Task: estimate the PBEsol result for InGa2Al2As5 (I-4m2) (remark: without LO-TO splitting).
Answer: ω_max(Γ) 374 cm-1

Task: estimate the r²SCAN result for GaB2P3 (P3m1) (remark: without LO-TO splitting).
Answer: ω_max(Γ) 766 cm-1

Q: What does PBEsol give for Co4PdLa (No. 65) (remark: without LO-TO splitting)?
A: The ω_max(Γ) is 297 cm-1.

Q: What does PBEsol give for PTeSe (No. 12) (remark: without LO-TO splitting)?
A: The ω_max(Γ) is 341 cm-1.

Task: estimate the r²SCAN result for Hf3BN2 (No. 71) ((001)-plane biaxial strain: -0.75%) (remark: without LO-TO splitting).
Answer: ω_max(Γ) 678 cm-1

Q: What does PET-MAD-S 1.6 (machine-learned potential) give for Zn2Si (Fm-3m) (-2% biaxial strain in the (001) plane) (remark: without LO-TO splitting)?
A: The ω_max(Γ) is 231 cm-1.

Task: estimate the HSE06 result for triclinic CaGe2O5 ((100)-plane biaxial strain: +2%) (remark: without LO-TO splitting).
Answer: ω_max(Γ) 857 cm-1

Q: What does SOGGA11 give for rutile GeO2 (No. 136) (remark: without LO-TO splitting)?
A: The ω_max(Γ) is 808 cm-1.
When it is measured, the highest zone-centre phonon is 873 cm⁻¹ (rutile-type, 300 K, micro-Raman spectroscopy).

Task: estimate the PBEsol result for Ga3NiIr2Ti3 (No. 189) (remark: without LO-TO splitting).
Answer: ω_max(Γ) 314 cm-1

Q: What does PBEsol give for CuIn5 (No. 164) (remark: without LO-TO splitting)?
A: The ω_max(Γ) is 179 cm-1.

Task: estimate the r²SCAN result for Ba3SrAg4Se6 (Cm) (-1% biaxial strain in the (100) plane) (remark: without LO-TO splitting).
Answer: ω_max(Γ) 175 cm-1

Q: What does r²SCAN give for rock-salt TiC (under uniaxial strain of +2% in the [111] direction, other dimensions fixed) (remark: without LO-TO splitting)?
A: The ω_max(Γ) is 504 cm-1.

Task: estimate the r²SCAN result for MoPt2-type VPt2 (Immm) (-1% biaxial strain in the (001) plane) (remark: without LO-TO splitting).
Answer: ω_max(Γ) 243 cm-1

Task: estimate the vdW-DF3-opt2 result for ZnHg3S4 (No. 38) (at a pressure of 2 GPa) (remark: without LO-TO splitting).
Answer: ω_max(Γ) 308 cm-1

Task: estimate the SevenNet-0+D3(BJ) (machine-learned potential) result for SnPtS4 (P-3m1) (remark: without LO-TO splitting).
Answer: ω_max(Γ) 303 cm-1

Q: What does PBEsol give for HfSrO3 (No. 63) ((010)-plane biaxial strain: -1.5%) (remark: without LO-TO splitting)?
A: The ω_max(Γ) is 825 cm-1.